Computed values

[PET-MAD-S 1.6 (machine-learned potential)] ordered Hg0.375Mg0.625S0.875Se0.125 (space group P3m1): volume = 24.4 Å³/atom
[PET-OMAD-S (machine-learned potential)] Sr2ZnAg4Ga3 (space group P-4m2): volume = 21.1 Å³/atom
[PET-OMat-S (machine-learned potential)] ordered Ga0.75Al0.25P0.25As0.75 (space group Pmm2), -1.5% uniaxial deformation along [100]: volume = 22.8 Å³/atom
[HSEsol] CoAu2Ga2 (space group P3m1) (remark: doubtful): volume = 16.8 Å³/atom
[rigid-ion Morse (force field)] geikielite (MgTiO3) (space group R-3), R-3 order with 25% unlike pairs: volume = 10.6 Å³/atom; vs experimental value: MgTiO3 (R-3): volume = 10.25 Å³/atom (diffraction)
[PET-OMat-S (machine-learned potential)] Ru2CoNiAl4 (space group P4mm): volume = 12.8 Å³/atom
[r2SCAN+SOC] TaHf6 (space group I4/mmm): volume = 21.8 Å³/atom
[DFT (r2SCAN)] MgCdBeZnS4 (space group I-4): volume = 20.1 Å³/atom